Simulation summary

Q: What does the study of adsorption in HSE06 (starting from r²SCAN's structures) give for the (0001) rhombohedral YOF surface?
A: The energy of adsorption of H₂O from the Heyd–Scuseria–Ernzerhof (HSE06) functional is -0.49 eV, the energy of adsorption of NH₃ from the Heyd–Scuseria–Ernzerhof (HSE06) functional is -0.50 eV and the ΔEad(H₂O) − ΔEad(NH₃) from hybrid DFT (HSE06) is 0.02 eV.

Q: What does r²SCAN give for the (010) ordered Ga₀.₇₅Al₀.₂₅N surface (No. 6)?
A: The surface energy σ is 2.1 J m⁻².

Q: What does r²SCAN give for Ba₇MnAl₁₆O₃₂ (No. 1)?
A: The rigidity modulus is 42 GPa and the Young's modulus of elasticity is 109 GPa.

In the lab, BaCo2(AsO4)2 (R-3) shows an ordered moment of 2.9 μB (single crystal, for Co, 4.2 K, helimagnetic, moments in (001) plane, neutron diffraction).
Q: What does r²SCAN+U give for BaCo2(AsO4)2 (R-3) (remark: the magnetic order is undecided)?
A: The site magnetic moment (max.) is 2.62 μ_B, the saturation magnetisation μ_0M_s is 0.41 T and the E(lowest non-FM order) − E(FM) is 0.0 meV per magnetic atom.

Task: estimate the r²SCAN+U result for TlMnZrF₇ (No. 63).
Answer: rigidity modulus 27 GPa and Young's modulus of elasticity 73 GPa

Q: What does r²SCAN give for double perovskite Ba2MgWO6 (Fm-3m)?
A: The mass density is 7.21 g cm⁻³, the energy above the lowest-energy combination of other phases is -54 meV atom⁻¹ and the E_coh is 6.08 eV/atom.

Task: estimate the r²SCAN+U result for Ni₇CoTa₁₆O₄₈ (No. 12).
Answer: site magnetic moment (max.) 2.62 μ_B, saturation magnetisation μ_0M_s 0.01 T and E(lowest non-FM order) − E(FM) -4 meV per magnetic atom

Task: estimate the HSE result for Ca3ZnMnO6 (R-3c).
Answer: theoretical electronic band gap 4.3 eV

Task: estimate the GGA-PBEsol result for the (010) epsilon-Cu₃Sb surface.
Answer: surface energy σ 0.6 J m⁻²

Q: What does DD-RSH-CAM with spin-orbit coupling give for AgZnGaSe3 (Cm)?
A: The theoretical DD-RSH-CAM minimum direct gap minus fundamental gap is 0.03 eV.

In experiments on Dy2CdS4 (Fd-3m), the density is 5.28 g/cm³ (spinel, calculated from lattice parameter).
Task: estimate the r²SCAN+rVV10 result for spinel Dy₂CdS₄.
Answer: mass density 5.36 g cm⁻³ and energy above the lowest-energy combination of other phases 16 meV atom⁻¹

Task: estimate the DFT-LDA result for neutral V(Pt) in RuPt₇ (No. 225).
Answer: vacancy-induced change in total magnetic moment 0.00 μ_B

Task: estimate the HSE result for CaLaMgTaO₆ (No. 7).
Answer: theoretical electronic band gap 5.9 eV

In the lab, Bi2Te2S (R-3m) shows a band gap of 0.22 eV (polycrystal, from the Seebeck coefficient against temperature).
Task: estimate the HSE result for tetradymite (Bi₂Te₂S) (No. 166).
Answer: theoretical Eg (direct) 0.78 eV and theoretical band gap with SOC 0.17 eV

Q: What does r²SCAN+rVV10 give for La₂GaSb₄ (No. 115)?
A: The mass density is 6.82 g cm⁻³, the energy above the lowest-energy combination of other phases is 33 meV atom⁻¹, the E_coh is 4.15 eV/atom and the density of states at the Fermi energy is 0.27 per eV per atom.

Q: What does HSE give for Y3AlO6 (Cmc21)?
A: The theoretical Eg (direct) is 6.22 eV and the theoretical band gap with SOC is 6.07 eV.

Task: estimate the r²SCAN result for ordered HoGe₀.₇₅Si₀.₂₅ (No. 25).
Answer: average volume per atom 22 Å³ per atom

Task: estimate the r²SCAN+rVV10 result for the (010) ordered Mg₀.₅Zn₀.₅S surface (No. 33).
Answer: surface energy σ 0.7 J m⁻²

Q: What does r²SCAN give for Ruddlesden-Popper SrLa₂Al₂O₇?
A: The theoretical electronic band gap is 3.3 eV.

Q: What does r²SCAN+rVV10 give for Ga₂SiI₈ (No. 12)?
A: The average volume per atom is 41 Å³ per atom.

Task: estimate the r²SCAN result for ordered Sc₀.₂₅In₀.₇₅N (No. 8).
Answer: mass density 6.05 g cm⁻³, energy above the lowest-energy combination of other phases 80 meV atom⁻¹ and E_coh 4.34 eV/atom

Task: estimate the r²SCAN result for La₃SnO₆ (No. 148).
Answer: average volume per atom 18 Å³ per atom

Task: estimate the r²SCAN+rVV10 result for the (112̄0) Rb₄MgF₆ surface (No. 167).
Answer: IP 6.2 eV

Task: estimate the r²SCAN result for Bᵢ in Ti₆GaC (No. 148).
Answer: E_bind (single B interstitial) 0.32 eV, relaxation volume Ω_rel of an interstitial boron atom 7.8 Å3 and B-induced change in net cell magnetic moment (one atom added) -1.16 μ_B

Task: estimate the r²SCAN+rVV10 result for Tl₂HgCl₈ (No. 12) (orbitals: Cl Hg Tl).
Answer: Tl p contribution to the monolayer conduction band minimum 0.00 %

Task: estimate the HSE result for SrMgP₂O₇ (No. 14).
Answer: theoretical electronic band gap 7.4 eV

In experiments on TiS2 (P-3m1), the density is 3.22 g/cm³ (293 K) and the cohesive energy is 326.2 kcal/mol (CdI2 type).
Q: What does r²SCAN+rVV10 give for 1T-TiS₂?
A: The mass density is 3.22 g cm⁻³, the energy above the lowest-energy combination of other phases is -28 meV atom⁻¹ and the E_coh is 5.19 eV/atom.

Q: What does r²SCAN+rVV10 give for Chevrel-phase Mo₃Te₄?
A: The mass density is 7.40 g cm⁻³, the energy above the lowest-energy combination of other phases is -29 meV atom⁻¹, the E_coh is 4.29 eV/atom and the density of states at the Fermi energy is 0.37 per eV per atom.

Task: estimate the r²SCAN result for NiIn₇V₈O₃₂ (No. 12) (remark: the magnetic order is undecided).
Answer: net magnetic moment μ 0.1 μB/atom

Task: estimate the r²SCAN result for interstitial N in V2C (Pbcn).
Answer: E_bind (single N interstitial) 2.03 eV, relaxation volume Ω_rel of an interstitial nitrogen atom 3.4 Å3 and N-induced change in net cell magnetic moment (one atom added) 0.00 μ_B

Task: estimate the r²SCAN+rVV10 result for Tl3TaSe4 (I-43m).
Answer: net magnetic moment μ 0.0 μB/atom

Task: estimate the PET-MAD result for Ti2Pd9Bi (P4/mmm) (temperature: 1200).
Answer: thermal expansion anisotropy (α_max − α_min along the cell axes) from 300 K to 1200 K in MD with a universal potential 1.7 ppm/K